Calculated properties

O9 Pb3 Ti1 Zr2 (Pm, monoclinic), biaxially strained by -1.6% in the (010) plane / DFT-PBEsol / theoretical min. direct gap: 2.690 eV
Al7 As3 Sb4 (Cm, monoclinic) / DFT-PBEsol / theoretical electronic band gap: 0.79 eV
WMo (Cmmm) / AM05 (remark: doubtful) / mean magnitude of the group velocity on the Fermi surface: 7.991 10⁵ m/s
C54 titanium disilicide (Fddd, orthorhombic), at 2.5 gigapascals / LAK / D(E) averaged from about 0.2 eV below to about 0.2 eV above EF: 0.327 states/eV per atom
Cd2Pb2S3Se (P3m1) / rev-vdW-DF2 / electron effective mass: 0.28 mₑ
wurtzite AlN (P63mc) / DFT-r2SCAN / volume per atom: 10.4 Å^3/atom; vs experiment: volume = 10.43 Å³/atom (diffraction)
wurtzite carborundum / DFT-PBEsol (remark: without LO-TO splitting) / ω_max(Γ): 828 cm^-1; vs experiment: SiC (3-layer polytype, F-43m): highest zone-centre phonon = 795 cm⁻¹ (Raman)
InMn2AlSn2 (P4mm), spins ferromagnetic / DFT-r2SCAN / D(E) averaged from about 0.4 eV below to about 0.4 eV above EF: 0.460 states/eV per atom / spin polarization around the Fermi energy: -31.56 % / maximum site-projected spin moment: 3.373 μ_B
Ge1 N2 Sn1 (Ima2, orthorhombic), biaxially strained by -3% in the (010) plane / PET-OMat-S (machine-learned potential) / E(ε) − E(0): 18.23 meV/atom / average in-plane stress (σxx + σyy)/2 (tensile > 0): -7.104 GPa
Al1 Ga1 Sb2 (P3m1, trigonal) / PW91 / theoretical electronic band gap: 0.17 eV
lead zirconate titanate 50/50 (Amm2, orthorhombic) / r²SCAN+rVV10 (remark: doubtful: the result may have an error that comes from the set-up or the analysis) / electron effective mass: 0.53 mₑ
hexagonal dinickel silicide / DFT-PBE / D(E) averaged from about 0.2 eV below to about 0.2 eV above EF: 0.575 states/eV per atom
Li2 Nb1 O6 Ta1 (R3, rhombohedral) / DFT-PBEsol (remark: doubtful: it includes the strain energy of another functional's geometry) / formation energy: -2.73 eV per atom
zirconium titanate (I-4m2, tetragonal), uniaxial strain ∥ [110]: -0.5% / rigid-ion Morse (force field) (remark: without LO-TO splitting) / ω_max(Γ): 945 cm^-1; vs experiment: unstrained ZrTiO4 (alloy, Pbcn): highest zone-centre phonon = 799 cm⁻¹ (Raman spectroscopy)
Cs5 Li1 S6 (Amm2, orthorhombic) / DFT-r2SCAN / theoretical min. direct gap: 1.704 eV
Mg2 O5 Zn3 (Cm, monoclinic), +4.5% shear deformation between [010] and [001] / PBEsol+D3(BJ) / reciprocal of the direction-averaged inverse hole effective mass: 0.769 mₑ